| compound | symmetry | theory | volume [Å³/atom] | experiment |
|---|---|---|---|---|
| hexagonal Sr2NiSi3 | P-62m | SevenNet-l3i5 (machine-learned potential) | 22.1 | - |
| hexagonal Zr3Ti3CoSe2 | P-62m | LDA | 16.4 | - |
| monoclinic CsZnAs | C2/m | PBEsol | 31.7 | - |
| LuScNi2Ga4 | Amm2 | HSE06 | 16.0 | - |
| hexagonal YbHgSn | P63mc | PBEsol | 24.8 | - |
| Mg6Hg4SeSTe8 | Pm | PBEsol | 32.0 | - |
| orthorhombic Rb2CuAuI2Br4 | Fmmm | HSE06 | 36.4 | - |
| IrCu | C2/m | r²SCAN+SOC | 13.1 | - |
| La4YSc3O12 | P-1 | PBEsol | 13.6 | - |
| trigonal ordered Ca2Pb3As3O12Br0.5Cl0.5 | P-3 | HISS | 15.4 | - |
| PrCrO4 | I41/amd | PBEsol | 13.7 | volume = 14.45 Å³/atom (diffraction) |
| Ti2CoCu | P4mm | EAM (force field) | 14.5 | - |
| triclinic ordered Si0.25Ge0.75SSe | P1 | SevenNet-l3i5+D3(BJ) (machine-learned potential) | 24.6 | - |
| hexagonal LaH2F | P63mc | HSE06 | 12.6 | - |
| Mg2SiO4 | P-3m1 | PBEsol | 10.5 | Mg2SiO4 (Pnma): volume = 10.37 Å³/atom (diffraction) |
| orthorhombic Al2Se2Te | Immm | LDA | 23.3 | - |